crystal	symmetry	system	method	remark	result	observed
Co3 Mn2 Ni2 Pt1	Pmm2, orthorhombic	-	HSE06	doubtful: it relaxed to a cell whose proportions differ from the given one's by over 8%	V/N 13 Å³/atom	-
Sr2CaCoS6	P21/c	no spin	HSEsol	-	computed Eg 0.0 eV	-
AgCuAu2Sn2	Immm	-2% uniaxial strain along [100]	r2SCAN	-	unit-cell edge length a 3.953 Å; b-axis lattice constant 4.249 Å; c lattice constant 13.69 Å; ρ 11.60 g/cm^3; average nearest-neighbor distance 2.744 Å; shortest bond length from Cu to its first coordination sphere 2.713 Å	-
C4H5BrN2O	P-1, triclinic	1 GPa	r²SCAN+D3(BJ)	without LO-TO splitting	highest optical phonon frequency at Γ 3626 cm⁻¹	-
Cu7 Nb6	R-3m, rhombohedral	-	HSE06	-	enthalpy of formation 0.1 eV atom⁻¹	-
PoAsBr	P3m1	-	vdW-DF-cx	-	computed Eg 0.2 eV	-
Ta1 W7	P4/mmm, tetragonal	+1% biaxial strain parallel to (100)	PET-MAD-S 1.6 (machine-learned potential)	-	E_strain 4.066 meV/atom; mean in-plane normal stress in the tension-positive convention 3.965 GPa	-
gallium(III) selenide (Ga2Se3)	Pnma, orthorhombic	-	r²SCAN+rVV10	-	enthalpy of formation -0.6 eV atom⁻¹	Ga2Se3 (cubic, F-43m): formation enthalpy = -408.8 kJ/mol (298 K)
Ga2Al2NSb3	C2	-	TM	doubtful: the cell isn't fully relaxed	V/N 23 Å³/atom	-
Au1 F6 Ti1	Fm-3m, cubic	with the lattice vectors of HfAuF6	r2SCAN	-	average nearest-neighbor distance 1.956 Å; average Ti-site bond length (6 nearest neighbors) 1.902 Å	-
Co1 Mo2	I4/mcm, tetragonal	uniaxial [110] strain of -1.5%	r2SCAN	-	V/N 14 Å³/atom	-
Al3 As6 Ga2 In1	P3m1, trigonal	uniaxial [11-20] strain of +0.8%	HSE06	-	unit-cell edge length a 4.051 Å; c lattice constant 20.01 Å; ρ 4.562 g/cm^3; average nearest-neighbor distance 2.474 Å; shortest bond length from As to its first coordination sphere 2.450 Å; distance from As to its farthest first-shell neighbor 2.635 Å	-
BaSrPt2Pb6	Amm2	on the lattice of BaSrPt2Sn6	HSEsol	-	computed Eg 0.0 eV	-
Fe2 Pd1 Ti3	P4/mmm, tetragonal	+3% biaxial strain parallel to (001)	r2SCAN	doubtful	E_strain 17.98 meV/atom	-
fluorite zirconia	-	-	PBEsol+SOC	-	computed lowest direct band-gap energy E_dir 3.751 eV	ZrO2 (monoclinic, P21/c): smallest direct gap = 5.3 eV (electron energy loss spectroscopy)
B1 Ga1 N2	P3m1, trigonal	-1% biaxial strain parallel to (0001)	MVS	-	CBM effective mass 0.38 m_e	-
MgHfTiO5	Cmc21	-	PBEsol	-	harmonic mean of the directional hole effective masses 1.054 m_e	-
Hf6 In1 Pb1 Zn4	I4/mmm, tetragonal	+3% biaxial strain parallel to (001)	r2SCAN	doubtful	E_strain 13.05 meV/atom	-
Au4CdHgBr8	Amm2	on the lattice of Ag4CdHgBr8	r2SCAN	-	average nearest-neighbor distance 2.508 Å; average Au-site bond length (4 nearest neighbors) 2.685 Å	-
As1 Br2 Cl1 Pb3	P4/mmm, tetragonal	-	TM	-	V/N 32 Å³/atom	-
Ba2 O6 Pb1 Zr1	C2/m, monoclinic	-	r²SCAN+rVV10	-	CBM effective mass 0.37 m_e	-
Co4 Hf5 Mo1	P4/mmm, tetragonal	-	r2SCAN	-	stiffness matrix element C13 97.32 GPa; stiffness matrix element C33 257.3 GPa; stiffness matrix element C44 75.98 GPa; largest on-site spin moment 1.409 Bohr magnetons; ν (Hill average) 0.286; polycrystalline longitudinal sound velocity 4.545 km/s	-
Mg2AgO6Br	R3	-	SevenNet-l3i5 (machine-learned potential)	-	Hill shear modulus 46.14 GPa; modulus of elasticity (Hill average) 123.0 GPa; stiffness matrix element C11 218.3 GPa; stiffness matrix element C12 129.7 GPa; stiffness matrix element C13 72.37 GPa; stiffness matrix element C33 156.8 GPa	-
Fe7 Ga3	C2/m, monoclinic	-	r2SCAN	-	electronic density of states near the Fermi level (within about 0.2 eV) 0.438 states/eV per atom; spin polarization near the Fermi level -19.90 %; largest on-site spin moment 2.667 Bohr magnetons	-
Pd7 Ta1	C2/m, monoclinic	-	SCAN	-	V/N 15 Å³/atom	-
S2 Te1 Y2	I4/mmm, tetragonal	-	PBEsol	-	enthalpy of formation -1.6 eV atom⁻¹	-
NdIr2Cd	Pmma	-	HSE06	-	electronic density of states near the Fermi level (within about 0.2 eV) 0.513 states/eV per atom	-
Au4 Ca1 Sn4 Sr1	P4mm, tetragonal	-	TM	doubtful: the k-mesh, or the interpolation on it, may be too coarse	electronic density of states near the Fermi level (within about 0.2 eV) 0.398 states/eV per atom	-
Cu2 Hg1 Pb1 S3 Se1	P1, triclinic	P1 chemical order, 67% hetero-pairs	vdW-DF2	-	electronic density of states near the Fermi level (within about 0.4 eV) 0.453 states/eV per atom	-
beta-dichromium nitride	P-31m, trigonal	+3% uniaxial deformation along [1-100], cell otherwise fixed	r²SCAN-L	-	electronic density of states near the Fermi level (within about 0.2 eV) 1.111 states/eV per atom; E_strain 11.65 meV/atom; uniaxial normal stress (compression negative) 13.10 GPa	-
lead carbonate (PbCO3)	Pmmn, orthorhombic	8 GPa	HSE06	-	CBM effective mass 1.17 m_e	-
Au3 Cu1 Ir4 Ni2 Pt6	P1, triclinic	1.5 GPa	r2SCAN	-	unit-cell edge length a 4.727 Å; b-axis lattice constant 5.480 Å; c lattice constant 9.926 Å; ρ 19.30 g/cm^3; average nearest-neighbor distance 2.636 Å; shortest bond length from Pt to its first coordination sphere 2.621 Å	-